Computed values

Ta2N (space group No. 194) / r²SCAN+rVV10 / mean density of states in a window of roughly ±0.2 eV centred on EF: 0.477 states/eV per atom
Sr2CdO3 (space group No. 44), +2.4% (001) biaxial strain / DSH / calculated VBM–CBM gap: 3.7 eV
Mo (space group Im-3m), -1% uniaxial strain along [110] / LDA / mean atomic volume: 15 Å3/atom [experimental value: unstrained Mo (Im-3m): volume 15.58 Å³/atom (diffraction)]
MgSnF6 (space group R-3) / GGA-PBEsol / calculated VBM–CBM gap: 5.2 eV